* 4H-tin disulfide, neutral S vacancy (site 2 of 2), 24 atoms/cell: optB88-vdW calculated widest band gap in the vicinity of the Fermi level 0.738 eV, calculated HOMO-LUMO gap 0.738 eV [measured: undoped SnS2 (4-layer polytype, P63mc): band gap 2.22 eV (optical absorption)]
* ordered CuGa$_{0.5}$Al$_{0.5}$O$_2$ [P-3m1, No. 164], neutral O vacancy (next to 3 Al and 1 Cu), 32 atoms/cell: HSEsol calculated widest band gap in the vicinity of the Fermi level 2.417 eV, calculated HOMO-LUMO gap 2.417 eV [measured: undoped CuGa0.5Al0.5O2 (alloy, R-3m): band gap 2.84 eV (optical absorption)]
* MgZn$_2$O$_3$ [P3m1, No. 156], Fe atom occupying a Zn lattice site (site 2 of 4), 1 in every 12 substituted: PBEsol (remark: doubtful: the moment doesn't fit the electron count, so bands are partly filled on this k-mesh) calculated widest band gap in the vicinity of the Fermi level 0.762 eV, calculated HOMO-LUMO gap 0.000 eV [measured: MgZn2O3 (alloy, P63mc): band gap 3.99 eV (film, optical transmission)]
* Mg$_5$Zn$_2$O$_7$ [C2/m, No. 12], neutral Mg vacancy (site 3 of 3), 42 atoms/cell: revTPSS calculated widest band gap in the vicinity of the Fermi level 2.966 eV, calculated HOMO-LUMO gap 0.000 eV
* SnSSe [P3m1, No. 156]: PBE+D3 calculated widest band gap in the vicinity of the Fermi level 0.341 eV, calculated HOMO-LUMO gap 0.341 eV [measured: SnSSe (alloy, P-3m1): band gap 1.59 eV (nanostructure, diffuse reflectance)]
* ordered AlAs$_{0.75}$Sb$_{0.25}$ [Amm2, No. 38], neutral Al vacancy (next to 4 As), 32 atoms/cell: PBE calculated widest band gap in the vicinity of the Fermi level 0.863 eV, calculated HOMO-LUMO gap 0.000 eV
* 4H-zinc sulphide [P6$_3$mc, No. 186], Cl atom occupying a S lattice site (site 2 of 2), 25% Cl doping, +2.4% biaxial strain in the (0001) plane: PBE calculated widest band gap in the vicinity of the Fermi level 0.868 eV, calculated HOMO-LUMO gap 0.000 eV [measured: undoped ZnS (4H, P63mc): band gap 3.85 eV]
* K2TaNbO6 [P4/mmm]: HSE06 calculated widest band gap in the vicinity of the Fermi level 2.808 eV, calculated HOMO-LUMO gap 2.808 eV [measured: KTa0.5Nb0.5O3 (alloy): band gap 3.6 eV]